crystal; space group; system; functional; result; lab value
HfCl4; P2/c; -; PBE+D3(BJ); atomic volume 27.3 Å³ per atom; volume = 27.35 Å³/atom (diffraction)
Hf4Se7Te; Pm; S substituting for Se (site 4 of 7), 1 in 14; MACE-MPA-0+D3(BJ) (machine-learned potential); ΔE_sub -0.49 eV; -
(110)-oriented cubic LiPd2Sn surface; Fm-3m; thickness t = 4.5 Å; r2SCAN meta-GGA; workfunction 4.17 eV; -
TlInS2-II; R-3m; (11-20) surface, 7.7 Å film; GGA-PBEsol; "mean nearest-neighbour (NN) spacing 2.632 Å; film thickness (nucleus to nucleus) 6.646 Å; closest atom–atom distance 2.473 Å"; -
tetragonal Au2Ag3Cu3; P4mm; Pt substitutional on Au (Pt(Au)) (next to 4 Ag and 8 Cu), sublattice concentration 1/8; PET-OMat-S (machine-learned potential); ΔE_sub -0.22 eV; -
(11-20)-oriented rhombohedral Cd5S3Se2 surface; R3m; thickness t = 6.4 Å; revPBE+D3; electron affinity χ 3.83 eV; -
triclinic In2Ga8As5Sb5; P1; -; GGA-PBEsol; "lattice constant a 4.232 Å; cell parameter along the b axis 7.320 Å; c-axis lattice parameter 17.42 Å"; -
(010)-oriented monoclinic Pb3Se2Te surface; C2/c; thickness t = 19.8 Å; r2SCAN meta-GGA; "mean nearest-neighbour (NN) spacing 3.017 Å; film thickness (nucleus to nucleus) 18.30 Å; closest atom–atom distance 2.896 Å"; -
alpha-cristobalite GeO2; P41212; (001) surface, 18.0 Å film; SCAN; ionization potential (IP) 8.35 eV; -
orthorhombic ZrB2; Cmmm; -; revTPSS; DOS within ~0.4 eV of E_F 0.096 states/eV per atom; -
trigonal CoNiCu; P3m1; -; EAM (force field); lowest optical phonon frequency at Γ (imaginary shown as negative) 108.1 cm^-1; -
trigonal W2S3Se; P3m1; neutral Se on the W site (Se(W)) (next to 6 S), 24-atom cell, chemical potentials of the pure elements; PBE+D3(BJ); formation energy E_f 5.91 eV; -
trigonal In2GaAs3; P3m1; -; GGA-PBE; atomic volume 27.6 Å³ per atom; -
(100)-oriented orthorhombic SnSiO4 surface; Pmn2_1; thickness t = 8.9 Å; PBEsol+D3(BJ); electron affinity χ 5.88 eV; -
CsLiBr2; P4/nmm; neutral Br vacancy (6-fold site), 32-atom cell; GGA-PBE; "average nearest-neighbor outward relaxation at the defect site -0.003 Å; maximum atomic displacement in the host lattice 0.024 Å"; -
orthorhombic In2SeS; Pmn2_1; -; DFT-LDA; calculated band gap E_g 1.06 eV; -